First-principles data

## ordered SnSe0.75S0.25 (Pm-3m), lattice fixed to that of Pb4Se3S
MACE-MPA-0 (machine-learned potential) results
bulk modulus: 33 GPa

## In2Al2AsSb3 (R3m)
PET-OMAD-S (machine-learned potential) results
bulk modulus: 48 GPa

## BiCo2Zr2Sb (R3m)
PET-OMat-S (machine-learned potential) results
bulk modulus: 117 GPa

## Ni2CoFe (Pmm2)
PET-OMat-S (machine-learned potential) results
bulk modulus: 170 GPa

## MnFe2Pt2Pd7 (Pmm2)
PET-OMat-S (machine-learned potential) results
bulk modulus: 157 GPa

## rock-salt calcium telluride
PET-OMat-S (machine-learned potential) results
bulk modulus: 39 GPa
lab value: bulk modulus 42 GPa (powder)

## cubic Laves phase LaAl2 (Fd-3m)
DFT (PBE) results
bulk modulus: 67 GPa
lab value: bulk modulus 69 GPa

## Tl2CO (P3m1)
SevenNet-l3i5 (machine-learned potential) results
bulk modulus: 68 GPa

## 1T-titanium disulfide
rev-vdW-DF2 results
bulk modulus: 41 GPa
lab value: bulk modulus 45.9 GPa (by x-ray diffraction under pressure)

## ordered In0.5Ga0.5Sb (P3m1)
PET-OMat-S (machine-learned potential) results
bulk modulus: 39 GPa

## GaLuO3 (R3c)
DFT-LDA results
bulk modulus: 170 GPa

## ZnHgCdSe3 (Cm)
Stillinger-Weber (force field) results
bulk modulus: 56 GPa

## GaBP2 (P-4m2)
DFT (PBE) results
bulk modulus: 110 GPa

## rock-salt germanium selenide (Fm-3m)
DFT-LDA results
bulk modulus: 72 GPa
lab value: GeSe (Pnma): bulk modulus 37.9 GPa

## Ca2ZrTiO6 (P4mm)
rigid-ion Morse (force field) results
remark: doubtful: it relaxed to a cell whose proportions differ from the given one's by over 8%
bulk modulus: 154 GPa

## Mg3Cd3S5Se (Pmm2)
DFT (PBEsol) results
bulk modulus: 79 GPa

## Cu2Ga2S3Se (C2)
PET-MAD-S 1.6+D3(BJ) (machine-learned potential) results
bulk modulus: 78 GPa

## Zn6SeSTe4 (P3)
SevenNet-l3i5 (machine-learned potential) results
bulk modulus: 48 GPa

## Ti2Ni2AlP (R3m)
DFT (PBE) results
bulk modulus: 143 GPa

## Sb2SSeI2 (Pmn21)
PET-MAD-S 1.6+D3(BJ) (machine-learned potential) results
bulk modulus: 21 GPa

## HfPtS4 (P2/m)
PET-OMat-S+D3(BJ) (machine-learned potential) results
bulk modulus: 44 GPa

## Fe2Co4AgSi (R-3m)
PET-OMat-S (machine-learned potential) results
bulk modulus: 183 GPa

## ordered Cd0.5Zn0.5S (R3m)
Stillinger-Weber (force field) results
bulk modulus: 79 GPa

## hexagonal tungsten trioxide (P6/mmm)
PET-OMAD-S (machine-learned potential) results
bulk modulus: 177 GPa
lab value: WO3 (P21/c): bulk modulus 27 GPa

## NaSb (P4/mmm), on the lattice of NaPb
DFT (PBEsol) results
bulk modulus: 25 GPa

## MoTaCSi (R3m)
PET-MAD-S 1.6 (machine-learned potential) results
bulk modulus: 210 GPa

## NbFeSb (F-43m)
DFT (PBE) results
bulk modulus: 165 GPa

## In3CaNaP4 (P-43m)
MACE-MPA-0+D3(BJ) (machine-learned potential) results
bulk modulus: 54 GPa

## Sc3AlO6 (R3)
SevenNet-l3i5 (machine-learned potential) results
bulk modulus: 178 GPa

## bismuth antimonate (BiSbO4) (Cmmm)
PET-OMat-S (machine-learned potential) results
bulk modulus: 139 GPa

## TaC (P63/mmc)
r2SCAN meta-GGA results
bulk modulus: 268 GPa
lab value: TaC (Fm-3m): bulk modulus 330 GPa (298 K, isothermal)

## Sn2CuAuNi4 (Amm2)
SevenNet-l3i5 (machine-learned potential) results
bulk modulus: 139 GPa